First-principles data

## 6H-SiC, initial structure: P63mc, variant 2
SevenNet-l3i5 (machine-learned potential) results
cell volume per atom: 10 Å³ per atom
experimental value: volume 10.36 Å³/atom (6-layer polytype, diffraction)

## tetragonal intermetallic AgPd₂Zn (space group P4/mmm), relaxed from P4/mmm
LDA results
calculated bandgap: 0.0 eV

## monoclinic hafnium zirconium nitride (HfZr₅N₅) (space group C2/m)
r2SCAN results
cell volume per atom: 13 Å³ per atom

## Fe2WCSn (space group P4/mmm)
HSE06 results
remark: without LO-TO splitting
highest optical phonon frequency at Γ: 623 cm^-1

## rhombohedral Cs₃Rb₂CuBiSb (space group R3m)
r2SCAN results
cell volume per atom: 43 Å³ per atom

## tetragonal intermetallic CrZn₃ (space group I4/mmm), FM ordering
HSE06 results
N(E) within ~0.4 eV of EF: 0.307 states/eV per atom
electron spin polarization in an energy window around EF: -19.64 %
highest spin moment of any atom: 3.684 μB

## tetragonal chromium carbide (Cr₂C) (space group I4/mcm), using the Cr₂B cell parameters
WC results
N(E) within ~0.2 eV of EF: 0.891 states/eV per atom

## trigonal intermetallic Co₂Al₂Sn (space group P-3m1)
r2SCAN-L results
cell volume per atom: 15 Å³ per atom

## rhombohedral intermetallic MgSc₄Ir₂ (space group R-3m)
PBEsol results
softest optical mode frequency at q = 0 (negative if unstable): 78.81 cm^-1

## Cu2InGaS4 (space group I-42m)
r2SCAN results
ΔHf: -0.7 eV/atom

## CrIrGa (space group P3m1)
PBEsol+DMFT results
highest long-lived on-site d-electron moment in the paramagnetic (PM) phase: 3.407 μB
largest unscreened (instantaneous) d-shell local moment: 3.656 μB

## monoclinic Cd₃Se₂Te (space group P2/m)
PET-OMAD-S (machine-learned potential) results
cell volume per atom: 24 Å³ per atom

## tetragonal intermetallic CoPt₅Cu₄ (space group P4/mmm)
PBEsol results
elastic constant C13: 197.8 GPa
elastic constant C33: 264.8 GPa
elastic constant C44: 109.9 GPa
highest spin moment of any atom: 1.987 μB
νH: 0.340
polycrystalline longitudinal elastic wave velocity vl: 4.595 km/s

## hexagonal uranium iron germanide (U₂Fe₃Ge) (space group P6₃/mmc)
PBEsol+SOC results
N(E) within ~0.4 eV of EF: 1.694 states/eV per atom

## tetragonal In₂Sb₄O₈BrCl (space group I4/mmm)
r2SCAN results
CBM effective mass: 0.27 m_e

## tetragonal Cs₂CrClBr₅ (space group I4mm), (001) biaxial strain, ε = +2.4%
r2SCAN results
cell volume per atom: 34 Å³ per atom

## orthorhombic Br (space group Cmce)
QSGW results
calculated bandgap: 4.3 eV

## rhombohedral yttrium indium selenide (YInSe₃) (space group R3m)
rev-vdW-DF2 results
B0: 34 GPa

## AgPtB (space group P-3m1), -2% uniaxial strain along [11-20]
PBEsol results
cell volume per atom: 13 Å³ per atom

## tetragonal thulium manganese germanide (TmMn₂Ge₂) (space group I4/mmm)
r2SCAN results
total magnetic moment per atom: 1.8 μB per atom

## orthorhombic intermetallic Ag₁₀Au₂In₃Sn (space group Pmmm)
MACE-MPA-0 (machine-learned potential) results
remark: without LO-TO splitting
highest optical phonon frequency at Γ: 137 cm^-1

## monoclinic hafnium tantalum carbide (HfTa₃C₂) (space group C2/m)
rVV10 results
N(E) within ~0.4 eV of EF: 0.505 states/eV per atom

## CuGe2P3 (space group Cc)
PBEsol results
cell volume per atom: 19 Å³ per atom

## tetragonal intermetallic CoPt₄Ni₂Cu (space group P4mm)
optB86b-vdW results
N(E) within ~0.2 eV of EF: 1.172 states/eV per atom
electron spin polarization in an energy window around EF: -42.43 %
highest spin moment of any atom: 1.866 μB